HSE06 run on SnPtO4 (No. 65), (100) surface, film thickness 13.1 Å finished: computed band gap = 1.3 eV
r²SCAN run on Co2CuAg3Al4 (Amm2) finished: DOS near EF (about ±0.4 eV) = 0.445 states/eV per atom, near-EF spin polarization = -25.88 %, largest local magnetic moment (spin contribution) = 1.994 μ_B
r²SCAN run on PdNi2Al3 (No. 123), (110) surface, film thickness 6.2 Å finished: computed band gap = 0.0 eV
PET-OMAD-S (machine-learned potential) run on Nb2S5 (No. 15) finished: K0 = 34 GPa
DSH run on KYIn2I6 (No. 146), neutral Y on the In site (site 1 of 2), supercell size: 30 atoms (remark: doubtful) finished: computed widest band gap in the vicinity of the Fermi level = 1.938 eV
r²SCAN+SOC run on PdZn8 (No. 139) finished: DOS near EF (about ±0.2 eV) = 0.210 states/eV per atom
HSE06 run on CaFeGe2O6 (No. 15) finished: largest local magnetic moment (spin contribution) = 3.597 μ_B; vs experiment: ordered moment = 4.4 μB (for Fe, 4 K, neutron powder diffraction)
PBEsol run on In2Al5P3Sb4 (No. 8), neutral Al monovacancy (site 5 of 5), supercell size: 42 atoms finished: computed gap between the highest occupied and lowest unoccupied levels = 0.000 eV
r²SCAN+SOC run on B11 TiAu, As incorporated on the Au sublattice, substituted fraction x = 1/16 (remark: doubtful: it includes the strain energy of another functional's geometry) finished: substitutional energy = 0.1 eV
rVV10 run on MnCoSe2 (No. 115) (remark: doubtful; without LO-TO splitting) finished: highest-frequency Γ mode without LO–TO splitting = 291 cm⁻¹
r²SCAN run on PtPd6Ag2 (C2/m), (100) surface, 4.1 Å film finished: DOS near EF (about ±0.2 eV) = 1.944 states/eV per atom
rev-vdW-DF2 run on Au3Sb2 (No. 166) finished: computed band gap = 0.0 eV
MACE-MPA-0 (machine-learned potential) run on NiNb2S6 (No. 12), neutral Nb monovacancy, vs. pure elements, 27 atoms/cell (remark: doubtful: it includes the strain energy of another functional's geometry) finished: E_form = 5.1 eV
r²SCAN+rVV10 run on RuIr (No. 51), (001) surface, film thickness 18.8 Å (remark: doubtful: it includes the strain energy of another functional's geometry) finished: surface formation energy = 3.3 J m-2
PBEsol run on Pt2Ni (No. 139), (001) surface, film thickness 11.0 Å finished: DOS near EF (about ±0.2 eV) = 1.422 states/eV per atom, near-EF spin polarization = -40.00 %, largest local magnetic moment (spin contribution) = 0.841 μ_B, atomic orbital magnetic moment (most magnetic element) = 0.024 μ_B
r²SCAN run on Bi3SbGe2O10 (No. 1) finished: CBM effective mass = 0.53 mₑ